Calculated properties

Crystal  Space group  Case  Functional  Remark  Result  lab value
BaCoRhGe2  No. 119  -  r²SCAN  -  V/N 21 Å^3/atom  -
Pb4ZnS4Te  No. 44  -  HSE06  -  E_form -0.4 eV/atom  -
Cd4ZnTe5  Imm2  -  HSE06  -  calculated band gap Eg 1.6 eV  Cd0.8Zn0.2Te (alloy, F-43m): optical gap 1.57 eV (300 K, transmission cut-on energy, optical transmission)
K2TeBr4I2  No. 87  ε_biax = +3% in the (001) plane, all other strains zero  PET-MAD-S 1.6 (machine-learned potential)  -  total energy per atom referenced to zero strain 4.310 meV atom⁻¹; direction-averaged in-plane stress σip (positive for tension) 0.548 GPa  -
BaSrSi  No. 62  -  r²SCANh  -  calculated smallest valence-to-conduction band gap at the same k-point 0.541 eV  -
InSc2N3  I-4m2  on the lattice of InGa2N3  PBEsol  without LO-TO splitting  ω_max(Γ) 752 1/cm  -
YHI2  No. 194  -  rVV10  -  mh* (harmonic average over directions) 1.690 m₀; G_Hill 15.50 GPa; aggregate Young's modulus Y (VRH) 39.35 GPa; elastic stiffness constant C11 80.31 GPa; elastic stiffness constant C12 22.74 GPa  -
ordered CdSe0.5Te0.5  No. 26  -  r²SCAN  -  V/N 32 Å^3/atom  -
BaMn2Sb2O  No. 123  at the lattice parameters of BaMn2As2O  PBEsol  -  net spin moment 0.0 μ_B/atom  -
WVGe2Si2  No. 38  -  PBEsol  -  bulk modulus K 189 GPa  -
Ta5Ru  No. 65  [100] axis strained uniaxially by +1.5%  PET-OMat-S (machine-learned potential)  -  V/N 17 Å^3/atom  -
Cs2LiInCl6  No. 164  [1-100] axis strained uniaxially by -0.75%  HSE06  -  V/N 30 Å^3/atom  unstrained Cs2LiInCl6 (R-3m): volume 28.02 Å³/atom (diffraction)
ZnGa2SnN4  No. 121  -  PET-OMat-S (machine-learned potential)  -  elastic stiffness constant C44 117.9 GPa; Voigt-Reuss-Hill Poisson ratio ν_VRH 0.258; vL (polycrystal) 6.476 km/s; transverse sound velocity vt of the polycrystalline aggregate 3.696 km/s; θD from elastic constants 522.7 K  -
KAgSe  No. 194  -  r²SCAN  -  E_form -0.8 eV/atom  -
Sr2PdAgP2  No. 187  -  HSE06  -  electronic density of states near the Fermi level (within about 0.2 eV) 0.167 states/eV per atom  -
awaruite (Ni3Fe)  -  [110] axis strained uniaxially by -1%  r²SCAN  -  frequency of the lowest Γ-point optical mode (negative values denote imaginary frequencies) 214.6 1/cm  -
SrYRu2Si2  No. 99  -  HSE06  -  V/N 22 Å^3/atom  -
V2W2CN  No. 119  at the lattice parameters of Ti2W2CN  PBEsol  -  electron-phonon resistivity at 300 K 68 μΩ·cm  -
ordered WSe0.5S0.5Te  No. 6  -  r²SCAN+rVV10  -  mh* (harmonic average over directions) 0.851 m₀; highest zone-center phonon frequency of the computed cell 376.6 1/cm; WSTe–WSeTe mixing energy (R3m endmembers as reference) -2.557 meV atom⁻¹  -
Li2RaGeSe4  No. 121  under biaxial strain of -1.6% in the (001) plane  B3PW91  -  V/N 27 Å^3/atom  -
ordered CaRu2GeAs0.5P0.5  No. 38  -  HSEsol  -  bulk modulus K 130 GPa  -
KBaSeCl  P4/mmm  -  HSE06+BSE  -  binding energy E_bind of the lowest momentum-direct exciton 0.652 eV; lowest bright exciton energy 2.603 eV  -
Cs2AgSb  No. 63  -  r²SCAN  -  E_form -0.5 eV/atom  -
ruthenium dioxide  No. 136  under biaxial strain of +3% in the (110) plane  LDA  -  electronic density of states near the Fermi level (within about 0.2 eV) 0.626 states/eV per atom; total energy per atom referenced to zero strain 38.56 meV atom⁻¹; direction-averaged in-plane stress σip (positive for tension) 19.68 GPa  -